Computed values

Formula	Symmetry	Case	Theory	Remark	Result	expt.
Co-Ni compound Co₄Ni	Immm, no. 71	-	PET-OMat-S (machine-learned potential)	without LO-TO splitting	ω_max(Γ) 243 1/cm	-
HfRh	P4/mmm	-	PET-OMat-S (machine-learned potential)	-	volume per atom 17 Å³ per atom	HfRh (Pm-3m): volume = 16.80 Å³/atom (diffraction)
Cu₂Ge₂SSe₃	Cmmm, no. 65	-	DFT-PBEsol	-	volume per atom 18 Å³ per atom	-
scandium titanium iron oxide ScTi₂FeO₆	R3, no. 146	-	revTPSS	-	magnetic moment 0.3 μ_B/atom	-
Fe3Sn2	R-3m	-	PET-OMat-S (machine-learned potential)	-	volume per atom 16 Å³ per atom	-
WSnSeS₃	-	nanosheet, in the unit cell of WReSeS₃	DFT-PBEsol	-	workfunction 5.4 eV	-
zirconium disilicide (ZrSi₂)	P6₂22, no. 180	-	rev-vdW-DF2	-	DOS within ~0.2 eV of E_F 0.444 states/eV per atom	-
vanadium molybdenum nitride VMoN₂	P6̄m2, no. 187	-	DFT-PBEsol	-	Debye temperature from elastic wave velocities 872.8 K	-
SbNO	I2₁2₁2₁, no. 24	-	DFT-PBEsol	-	average electron effective mass 0.44 m0	-
hafnium indium nitride Hf₃InN	Pm3̄m, no. 221	in the unit cell of Ti₃InN	DFT-PBEsol	-	reflectance at 589 nm 44.03 %; refractive index n (λ = 589 nm) 3.317; extinction coefficient k at 589 nm 2.251; refractive index n (λ = 193 nm) 1.615; extinction coefficient k at 193 nm 1.986	-
Ta2TiSiC4	P3m1	P3m1 order with 40% unlike pairs	DFT-HSE06	-	DOS within ~0.4 eV of E_F 0.308 states/eV per atom	-
Pt-Ni compound Pt₇Ni₄	P1̄, no. 2	-	PBEsol+DMFT	-	largest long-lived d-shell local moment in the paramagnetic state 0.392 Bohr magnetons; max. d-shell μ_inst 1.058 Bohr magnetons; mass enhancement factor 1.614	-